Pb3Sn2SSe4 in R3m, (11-20) surface, 8.5 Å film | GGA-PBEsol | calculated bandgap energy 0.82 eV
ordered MgSn₀.₅Si₀.₅N₂ in I-4, (100) slab, 9.4 Å thick film | GGA-PBEsol (remark: doubtful: the gap is so narrow that the bands may be crossed or inverted) | calculated bandgap energy 0.14 eV
AgSO3F in C2/m, sheet, 1 layer | HSE06@PBE | calculated bandgap energy 4.08 eV
Al6 As5 P1 in P31m, (10-10) slab, 12.0 Å thick film | AM05 | calculated bandgap energy 1.55 eV
ordered Mg₀.₅Cd₀.₅S₀.₅Se₀.₅ in P3m1 | HSE06@PBE | calculated bandgap energy 2.19 eV
CdMnCl4 in P2/m, sheet, 2 layers | LDA | calculated bandgap energy 1.59 eV
GeSe2 in I-42d, (110) surface, 8.6 Å film | LDA | calculated bandgap energy 1.40 eV; vs experiment: bulk GeSe2 (amorphous): optical gap = 2.1 eV (298 K)
PbPTe3 in R-3, sheet, 2 layers | HSE06@PBE | calculated bandgap energy 1.46 eV
K2NaAlF6 in Fm-3m | r²SCAN+D3(BJ)-ATM | calculated bandgap energy 8.28 eV
ferroelectric lithium tantalate in R3c | GLLB-SC | calculated bandgap energy 6.49 eV; vs experiment: band gap = 4.53 eV (powder, diffuse reflectance)
rutile-type silicon dioxide | PBEsol0 | calculated bandgap energy 8.39 eV; vs experiment: optical gap = 8.75 eV (single crystal, 290 K, optical absorption threshold)
Pb1 S2 Zn1 in R3m, (11-20) slab, 7.8 Å thick film | GGA-PBEsol | calculated bandgap energy 1.71 eV
GaS (gallium(II) sulfide) in R-3m | r²SCAN+D4 | calculated bandgap energy 1.90 eV; vs experiment: GaS (3-layer polytype, R-3m): band gap = 2.55 eV (film, room-temperature photoluminescence)
Ge1 Hf1 O8 Si2 in I-4m2 | GGA-PBEsol | calculated bandgap energy 1.55 eV
pyrite-type rhodium diselenide | GGA-PBE | calculated bandgap energy 0.00 eV; vs experiment: RhSe2 (IrSe2 structure, Pnma): optical gap = 0.6 eV (polycrystal, n-type)
B1 aluminum nitride | HSE06@PBE | calculated bandgap energy 6.08 eV; vs experiment: AlN (wurtzite, P63mc): band gap = 6.2 eV (300 K, direct)